DFT results

## Ca3YPt4 (I4/mmm), +1.5% uniaxial strain along [001]
optB88-vdW results
DOS near EF (about ±0.2 eV): 0.311 states/eV per atom

## ZrGaSn2 (No. 139)
PET-OMAD-S (machine-learned potential) results
lowest zone-centre optic mode frequency (negative when imaginary): 83.17 cm^-1

## SnZrO3 (No. 38)
r²SCAN results
conduction-band effective mass: 0.37 m0

## VPt2S6 (No. 148), AFM, alternating (0001) planes
DFT-LDA results
net magnetization: 0.00 μB/atom

## tellurite (TeO2), P = 8 GPa
rev-vdW-DF2 results
volume per atom: 13.4 Å3/atom
measured: TeO2 (Pbca) at ambient pressure: volume = 15.36 Å³/atom (diffraction)

## LaAlF6 (Fm-3m), -1% uniaxial strain along [110]
GGA-PBEsol results
E(ε) − E(0): 0.256 meV/atom
uniaxial stress (tension positive): -0.452 GPa

## LuAuO2 (No. 166)
r²SCAN results
enthalpy of formation: -2.45 eV per atom

## Fe2Ni9Ge (P4/mmm)
DFT-LDA results
remark: doubtful: it includes the strain energy of another functional's geometry
enthalpy of formation: -0.13 eV per atom